{"formula": "C₁₂H₄P₂Se₂", "sg": "P-1", "case": "4 GPa", "xc": "HSE06+D3", "calculated smallest direct gap [eV]": 0.915}
{"formula": "Sn₂PtS₆ (tin platinum sulfide)", "sg": "C2/m", "xc": "DD-r2SCANH", "calculated smallest direct gap [eV]": 2.532}
{"formula": "Na₂AuGaF₆ (sodium gold gallium fluoride)", "sg": "C2/m", "case": "(100)-plane biaxial strain: +0.5%", "xc": "HSE06", "calculated smallest direct gap [eV]": 4.728, "energy relative to the unstrained cell [meV/atom]": -0.033, "mean in-plane stress, positive in tension [GPa]": 0.242}
{"formula": "Ir2I5Br", "sg": "Cm", "xc": "HSE06", "calculated smallest direct gap [eV]": 2.428}
{"formula": "C₇H₃ClN₂O₂", "sg": "P-1", "case": "1.5 GPa", "xc": "DD-PBE0", "calculated smallest direct gap [eV]": 5.013}
{"formula": "Sr₂ZnSb₂ (strontium zinc antimonide)", "sg": "Cmc2₁", "xc": "HSE06", "calculated smallest direct gap [eV]": 1.148}
{"formula": "CaAl₂As₂ (calcium aluminum arsenide)", "sg": "R-3m", "xc": "PBEsol", "remark": "doubtful: the gap is so narrow that the bands may be crossed or inverted", "calculated smallest direct gap [eV]": 0.905}
{"formula": "O₂BrF", "sg": "Cc", "xc": "DD-RSH-CAM", "calculated smallest direct gap [eV]": 7.096}
{"formula": "InSiTe3", "case": "sheet", "xc": "TASK", "calculated smallest direct gap [eV]": 1.549}
{"formula": "MgCd₃SSe₃", "sg": "P3m1", "xc": "HSE06", "calculated smallest direct gap [eV]": 2.055}
{"formula": "HfSn₂PtS₈ (hafnium tin platinum sulfide)", "sg": "P3m1", "case": "(0001)-plane biaxial strain: +2.4%", "xc": "rev-vdW-DF2", "calculated smallest direct gap [eV]": 1.316}
{"formula": "In₄PAsSb₂", "sg": "I-42m", "xc": "MGGAC", "calculated smallest direct gap [eV]": 0.940}
{"formula": "Li2TlAsS4", "sg": "I-42m", "case": "+1.5% biaxial strain in the (100) plane", "xc": "HSE06", "calculated smallest direct gap [eV]": 2.581, "median energy of the optical transitions [eV]": 6.786, "energy relative to the unstrained cell [meV/atom]": 1.108, "mean in-plane stress, positive in tension [GPa]": 0.572}
{"formula": "Ga₂AlN₃ (gallium aluminum nitride)", "sg": "C222", "xc": "HSE06", "calculated smallest direct gap [eV]": 3.799, "measured": "Ga2AlN3 (alloy, P63mc): band gap 4.09 eV (film, photoluminescence peak)"}
{"formula": "Ag₆Si₂O₇", "sg": "P2/c", "case": "-1.5% uniaxial deformation along [010]", "xc": "r2SCAN0", "calculated smallest direct gap [eV]": 2.739, "median energy of the optical transitions [eV]": 8.719}
{"formula": "C₄₀H₆₀N₂O₆", "sg": "P-1", "case": "1 GPa", "xc": "HSE06+D3(BJ)", "calculated smallest direct gap [eV]": 1.715, "measured": "C40H60N2O6 (P-1): optical gap 1.91 eV (film, optical absorption)"}
{"formula": "Mg₃Cd₃S₄Se₂", "sg": "P3m1", "case": "+3% biaxial (0001) strain at constant perpendicular cell length", "xc": "HSE06", "calculated smallest direct gap [eV]": 2.270, "hole mass (harmonic mean over directions) [m_e]": 0.544, "energy relative to the unstrained cell [meV/atom]": 16.33, "mean in-plane stress, positive in tension [GPa]": 3.415}
{"formula": "Cu₂SrSnSe₄ (copper strontium tin selenide)", "sg": "I-42m", "case": "4 GPa", "xc": "HSE06", "calculated smallest direct gap [eV]": 1.126}
{"formula": "SrIn₂O₄ (strontium indium oxide)", "sg": "Ama2", "xc": "HSEsol", "calculated smallest direct gap [eV]": 2.693, "measured": "SrIn2O4 (tunnel structure, Pnma): band gap 3.6 eV"}
{"formula": "SrCa₂WN₄ (strontium calcium tungsten nitride)", "sg": "Pmn2₁", "xc": "PBEsol", "calculated smallest direct gap [eV]": 2.717}
{"formula": "Al₈N₄AsP₃", "sg": "Cm", "case": "+1.5% uniaxial deformation along [010]", "xc": "r2SCAN", "calculated smallest direct gap [eV]": 0.512}
{"formula": "ordered Ga₀.₂₅Al₀.₇₅As", "sg": "R3m", "case": "(0001)-plane biaxial strain: -3%", "xc": "PBEsol", "calculated smallest direct gap [eV]": 1.362, "measured": "unstrained Ga0.25Al0.75As (alloy, F-43m): smallest direct gap 2.42 eV (300 K, Schottky barrier photoresponse)"}
{"formula": "Zn₃STe₂", "sg": "Imm2", "xc": "HSE06", "calculated smallest direct gap [eV]": 2.117}
{"formula": "SnNb2O6", "sg": "C2/c", "case": "+3% biaxial strain in the (001) plane", "xc": "PBEsol", "calculated smallest direct gap [eV]": 1.943}